Simulation summary

Cd₃STe₂ (Cm, no. 8) by PET-OMat-S (machine-learned potential) => formation energy -0.49 eV/atom
TaWMo2S8 (Pmm2) by DFT (PBE) => density of states within about 0.4 eV of the Fermi level 0.227 states/eV per atom
Sn₃S₂Se₄ (Cm, no. 8) by r2SCAN+D3(BJ) => mean electron effective mass 0.36 m_e
1T-TiSe2 (P-3m1), sheet, 4 layers by rev-vdW-DF2 => density of states within about 0.2 eV of the Fermi level 0.321 states/eV per atom
GaAlAu (F-43m, no. 216) by PET-MAD-S 1.6 (machine-learned potential) => bulk modulus 98 GPa
NiIrTi₂Si₂ (Pmn2₁, no. 31) by DFT (PBEsol) => formation energy -0.95 eV/atom
AlGaNAs(11-20) (P3m1, no. 156), 7.2 Å film by DFT (PBEsol) (remark: doubtful: it includes the strain energy of another functional's geometry) => surface energy 0.19 J/m2
Sn₂Cu₂La (P4/nmm, no. 129) by DFT (PBEsol) => density of states within about 0.4 eV of the Fermi level 0.357 states/eV per atom
Bi₄SeTe₅ (P2/m, no. 10), sheet, 1 layer by HSE06 hybrid DFT => electron affinity 4.33 eV
brunogeierite (GeFe₂O₄), Ag atom occupying a Ge lattice site (Ag_Ge), 1 in 4 by DFT (PBE) => density of states within about 0.4 eV of the Fermi level 0.535 states/eV per atom, spin polarisation near the Fermi level -66.38 %, net spin moment of the cell 34.99 μB, largest spin moment on one atom 3.537 μB
MoWS₃Se (P3m1, no. 156), neutral vacancy on the W sublattice (V_W) (site 1 of 2), 36-atom cell by DFT-LDA => net spin moment of the cell 0.001 μB, largest spin moment on one atom 0.000 μB
Al₆PAs₃Sb₂ (Pmm2, no. 25), neutral vacancy on the Sb sublattice (V_Sb) (site 1 of 2), 24-atom cell by HSE06 hybrid DFT (remark: doubtful: the moment doesn't fit the electron count, so bands are partly filled on this k-mesh) => theoretical gap between filled and empty levels 0.000 eV, net spin moment of the cell 0.750 μB, largest spin moment on one atom 0.041 μB
Mo₂SeSTe₂, sheet by PET-MAD-S 1.6 (machine-learned potential) (remark: doubtful: the cell and its end members may not have kept one structure) => energy of mixing from MoSTe and MoSeTe as such sheets -4.137 meV/atom
In₃AlN₄ (Pm-3m, no. 221) by DFT (PBE) => volume 12.1 Å³/atom
rock-salt scandium monocarbide (Fm-3m, no. 225), neutral H in an interstitial position (Hᵢ), 54-atom cell by DFT (PBEsol) => density of states within about 0.4 eV of the Fermi level 0.679 states/eV per atom
Sc₂GaInN₄ (P3m1, no. 156) by r2SCAN meta-GGA => theoretical widest gap near the Fermi level 1.750 eV, theoretical gap between filled and empty levels 1.750 eV
HgCdSeTe(11-20) (P3m1, no. 156), 6.8 Å film by DFT-LDA => electron affinity 4.53 eV
chalcopyrite cadmium germanium diarsenide by DFT (PBEsol) => elastic constant C44 38.50 GPa, Poisson's ratio (Hill average) 0.297, longitudinal speed of sound in a polycrystal 4.251 km/s, transverse speed of sound in a polycrystal 2.283 km/s, elastic Debye temperature 259.6 K; vs measured: C44 43.2 GPa (single crystal), Poisson's ratio 0.315, longitudinal speed of sound 3.78 km/s, Debye temperature 241 K (chalcopyrite, calorimetric, 0 K value, low-temperature specific heat)
CuAgCo₂ (P1, no. 1) by r2SCAN meta-GGA => density of states within about 0.4 eV of the Fermi level 0.665 states/eV per atom, spin polarisation near the Fermi level -60.58 %, largest spin moment on one atom 1.933 μB
Bi₂BrCl₅, sheet by MS2 => theoretical band gap 3.58 eV
HfTi7Si8 (Pm), Nb substituting for Ti (site 7 of 7), 1 in 14 by r2SCAN+D3(BJ) (remark: doubtful: it includes the strain energy of another functional's geometry) => substitution energy 0.24 eV
IrMn₂Ge (F-43m, no. 216) by r2SCAN meta-GGA => density of states within about 0.2 eV of the Fermi level 1.061 states/eV per atom, mean Fermi velocity 2.677 10⁵ m/s, spin polarisation near the Fermi level -56.16 %, largest spin moment on one atom 3.317 μB
Al₃GaInAs₅ (Cm, no. 8) by vdW-DF2 => energy of mixing from Ga2Al3As5 and In2Al3As5 in the Imm2 structure 2.275 meV/atom
Li4NH (I41/a), (001) surface, 9.8 Å film by rSCAN => ionization energy 2.52 eV
Ga4AlAs5 (Cm), Fe substituting for Ga (site 2 of 4), 1 in 12 by DFT (PBEsol) (remark: doubtful: the moment doesn't fit the electron count, so bands are partly filled on this k-mesh) => net spin moment of the cell 3.875 μB, largest spin moment on one atom 2.856 μB
ZnNi₂O₄ (I4₁/a, no. 88) by r2SCAN meta-GGA => density of states within about 0.4 eV of the Fermi level 0.351 states/eV per atom, spin polarisation near the Fermi level 99.97 %, largest spin moment on one atom 0.908 μB
Rh2O3(II)-type diindium trioxide by SCAN => volume 12.3 Å³/atom; vs measured: In2O3 (R-3c): volume 12.61 Å³/atom (diffraction)
KLaTi2O6 (I-42m), (100) surface, 8.2 Å film by HSE03 => electron affinity 3.34 eV
TiZr₂HfS₄O₄ (C2, no. 5) by DFT (PBE) (remark: doubtful: it includes the strain energy of another functional's geometry) => formation energy -2.15 eV/atom
clinopyroxene magnesium metagermanate(0 0 1) (C2/c, no. 15), 5.1 Å film by DFT (PBE) (remark: doubtful: it includes the strain energy of another functional's geometry) => surface energy 1.16 J/m2
ReHfSi (P31m, no. 157), neutral Hf antisite on the Re site (Hf_Re), 27-atom cell, from the pure elements by DFT (PBEsol) => formation energy 1.36 eV
Bi₂Sb₆SeSTe₁₀ (Pm, no. 6) by PBE+D3 (remark: doubtful: it includes the strain energy of another functional's geometry) => energy of mixing from BiSb3SeTe5 and BiSb3STe5 in the R3m structure 1.222 meV/atom